compound, symmetry, system, functional, remark, result, measured
C6H14N4O6, P2_1/c, +3% isotropic strain within the (100) plane, rVV10, -, cell volume per atom 9 Å^3/atom, "unstrained C6H14N4O6 (P21/c): volume = 9.47 Å³/atom (300 K, diffraction)"
NaSrSnBiO6, F-43m, -, WC, doubtful, electronic DOS in a window of about ±0.2 eV centered on the Fermi energy 0.354 states/eV per atom, -
CdHg2Zn2S5, C222_1, -, HSE06, -, calculated energy band gap 1.5 eV, -
MgSn5O6, P4mm, +1% isotropic strain within the (001) plane, r2SCAN+D3(BJ), -, strain perpendicular to the (001) plane -0.904 %, -
MgCdHg2Se4, P3m1, "P3m1-ordered, unlike-pair fraction 10%", PET-OMat-S (machine-learned potential), -, configurational energy relative to the ordered P3m1 structure containing 20% unlike pairs -0.879 meV atom⁻¹, -
Au2CuIn, I4/mmm, -, r2SCAN, -, formation energy from the elements -0.1 eV atom⁻¹, -
Hg3Zn3Se4Te2, Cm, -, Stillinger-Weber (force field), without LO-TO splitting, top zone-centre optical mode 301 cm-1, -
fluorite-type germania, -, -, AM05, -, electronic DOS in a window of about ±0.2 eV centered on the Fermi energy 0.106 states/eV per atom, -